At the r2SCAN meta-GGA level, SrAg2Sn2 [Pmmn] shows an atomic volume of 25.5 Å3/atom. As measured, SrAg2Sn2 (I4/mmm) has a volume of 25.58 Å³/atom (diffraction).
According to DFT (PBEsol), LaSb [F-43m] has a calculated minimum vertical band gap of 1.191 eV.
According to r2SCAN meta-GGA, monoclinic PtFe4Ni3 [C2, no. 5] (+3% strain applied along the [100] axis) has a calculated energy band gap of 0.00 eV.
According to PET-OMat-S (machine-learned potential), tetragonal Mn4NiGa5 [P4/mmm, no. 123] has a lowest q = 0 optical phonon frequency ν_opt (minus sign if imaginary) of 58.36 cm-1.
At the OFR2 level, orthorhombic MnRhPtNi [Pmmm, no. 47] shows a calculated energy band gap of 0.00 eV.
At the DFT (PBEsol) level, trigonal TaSiGe [P3112, no. 151] (-1.6% strain applied along the [0001] axis) shows an atomic volume of 14.9 Å3/atom.
At the MACE-MPA-0 (machine-learned potential) level, trigonal Ag4Cu5Al3 [P3m1, no. 156] shows a ΔE_f of -0.04 eV atom⁻¹.
At the MEAM (force field) level, omega-Ti (+1% strain applied along the [0001] axis) shows an atomic volume of 17.6 Å3/atom. As measured, unstrained Ti (P63/mmc) has a volume of 17.66 Å³/atom (diffraction).
At the r2SCAN+SOC level, cubic LaGa [Pm-3m, no. 221] shows a ΔE_f of -0.63 eV atom⁻¹.
According to HSE06 hybrid DFT, orthorhombic TiRhPtCu [Pmmm, no. 47] has a lowest q = 0 optical phonon frequency ν_opt (minus sign if imaginary) of 133.4 cm-1.
At the rev-vdW-DF2 level, cubic MgIn2Se4 [Fd-3m, no. 227] shows a relative energy E_rel (reference: R-3m structure) of 20.46 meV/atom.
According to PET-OMat-S (machine-learned potential), Cu3Au-type PdCu3 (-1% strain applied along the [111] axis) has an E_strained − E_unstrained of 0.857 meV/atom and a uniaxial stress σ (positive in tension) of -2.146 GPa.
According to HSE06+D3, monoclinic ScSb3Se4Te2 [Cm, no. 8] (-1% strain applied along the [010] axis) has a cell length a of 20.17 Å, a b-axis length of 3.974 Å, a unit-cell edge length c of 7.284 Å, a calculated density of 5.613 g cm⁻³, an average nearest-neighbor distance of 2.713 Å and a shortest bond length from Se to its first coordination sphere of 2.640 Å.
At the r2SCAN meta-GGA level, rhombohedral CaBi2GeO6 [R3, no. 146] shows an absorption edge at α = 10 μm⁻¹ of 3.629 eV, a R(589 nm) of 17.61 %, an index of refraction at 589 nm of 2.446, an optical constant k at λ = 589 nm of 0.000, an index of refraction at 193 nm of 1.997 and an optical constant k at λ = 193 nm of 1.678.
At the vdW-DF2 level, tetragonal Sc5Co4Ga [P4/mmm, no. 123] shows a mean density of states in a window of roughly ±0.2 eV centred on E_F of 0.508 states/eV per atom, a spin polarization near E_F of 31.18 % and a highest spin moment of any atom of 0.705 μB.
According to r2SCAN meta-GGA, trigonal Sr3FeBi2O9 [P-3m1, no. 164] has a calculated density of 6.869 g cm⁻³, an average nearest-neighbor distance of 2.207 Å, a cell length a of 5.841 Å, a unit-cell edge length c of 7.205 Å and an average distance from the Fe site to its 6 nearest neighbors of 1.982 Å.
According to HSE06 hybrid DFT, monoclinic Li3VO4 [P2/c, no. 13] (lattice parameters set to Li3NbO4 values) has a calculated energy band gap of 3.90 eV. In experiments on unstrained Li3VO4 (Pmn21), the optical gap is 3.87 eV (single crystal, UV-visible transmission edge).
According to r2SCAN meta-GGA, monoclinic MgCd3Zn2Se6 [Cm, no. 8] (-1.5% biaxial strain in (001), no Poisson relaxation) has an average nearest-neighbor distance of 2.502 Å, a shortest bond length from Mg to its first coordination sphere of 2.523 Å and a longest Mg–neighbour distance in the first coordination sphere of 2.600 Å.
According to DFT (PBEsol), ZnSe [P42/mnm] (+1.5% biaxial strain in the (100) plane, other dimensions held) has a hole effective mass (harmonic mean over directions) of 0.329 mₑ, an E_strained − E_unstrained of 4.106 meV/atom and an average in-plane stress (tensile positive) of 1.994 GPa. Experiment gives unstrained ZnSe (phase not stated) a hole mass of 0.6 m_e (300 K, zincblende and wurtzite not distinguished).
At the DFT-LDA level, monoclinic SnGeSe2 [Pm, no. 6] (+0.75% strain applied along the [010] axis) shows a hole effective mass (harmonic mean over directions) of 0.339 mₑ.
At the HSE06 hybrid DFT level, orthorhombic Ba2CdS3 [Pnma, no. 62] shows a calculated minimum vertical band gap of 3.122 eV.
According to DFT (PBEsol), SrYKSe3 [Cmcm] (remark: doubtful: the cell may not be fully relaxed) has an atomic volume of 53.2 Å3/atom.
According to rev-vdW-DF2, monoclinic NiIrPt4Al8 [P2/m, no. 10] has an atomic volume of 15.1 Å3/atom.
At the RPA@r2SCAN level, rhombohedral Sc2TeS [R-3m, no. 166] (remark: doubtful: it includes the strain energy of another functional's geometry) shows a ΔE_f of -1.68 eV atom⁻¹.